formula	space group	case	method	remark	result	expt.
α-quartz silica	P3_121, #152	under biaxial strain of +2.4% in the (0001) plane, other dimensions fixed	HSE06@PBE	-	calculated direct gap Eg,dir 7.850 eV	unstrained SiO2 (P42/mnm): optical gap 8.75 eV (single crystal, 290 K, optical absorption threshold)
RbNiCl3	P63/mmc	-	LAK	-	magnetic moment 0.40 μB/atom	-
tetragonal zirconium tungsten oxide (ZrWO5)	I4mm, #107	-	GGA-PBEsol	doubtful: it includes the strain energy of another functional's geometry	E_f -2.57 eV/atom	-
orthorhombic intermetallic Ag2CuSn	Pmm2, #25	uniaxially strained by -1% along [010]	GGA-PBEsol	-	longest Cu–X distance (X = first-shell neighbor) 2.933 angstrom; average lateral strain 0.363 %	-
cubic ordered Zr0.5Ti0.5	Pm-3m, #221	under 10 GPa	PET-OMat-S (machine-learned potential)	without LO-TO splitting	highest-frequency Γ mode without LO–TO splitting 234 cm^-1	-
hexagonal KGeAsCl2	P-6m2, #187	under 1.5 GPa	GGA-PBE	-	density of electronic states g(E) within roughly 0.2 eV on either side of the Fermi level 1.132 states/eV per atom	-
rhombohedral cadmium titanium tin oxide (Cd2TiSnO6)	R3, #146	-	HSE	-	calculated direct gap Eg,dir 3.941 eV	-
SnGeSi4	P3m1	-	GFN1-xTB (tight binding)	without LO-TO splitting	highest-frequency Γ mode without LO–TO splitting 427 cm^-1	-
monoclinic tin tungsten oxide (SnWO5)	Pm, #6	+4.5% shear, axes [001] and [010]	GGA-PBEsol	doubtful: the cells may differ in a second way, such as a distortion that only some of them made, so their differences needn't come from the stated change	calculated direct gap Eg,dir 1.182 eV	-
tin platinum sulfide (SnPtS4)	-	2D sheet	HSE06@PBE	-	conduction band minimum below the vacuum level 4.59 eV	-
tetragonal Ge2ZrTiO6	P4/mmm, #123	-	GGA-PBEsol	-	unit-cell edge length a 3.993 angstrom; lattice parameter c 7.893 angstrom; ρ 5.019 g cm⁻³; average nearest-neighbor distance 2.095 angstrom	-
TiGeO4	Pmmm	+2% uniaxial strain along [100], other dimensions held	WC	-	electron effective mass 0.39 m0	-
cubic HfO2	Fm-3m	-	SCAN	-	calculated E_gap 4.25 eV	HfO2 (monoclinic, P21/c): band gap 5.7 eV
tetragonal ruthenium dioxide	P4_2/mnm, #136	-	MACE-MPA-0 (machine-learned potential)	-	cell volume per atom 11.0 Å³ per atom	volume 10.46 Å³/atom (diffraction)
rhombohedral scandium gallium oxide (ScGaO3)	R3c, #161	-	HSEsol	-	calculated E_gap 5.21 eV	-
hexagonal AlB3N4	P-6m2, #187	under 1.5 GPa	r²SCAN+D4	-	cell volume per atom 10.2 Å³ per atom	-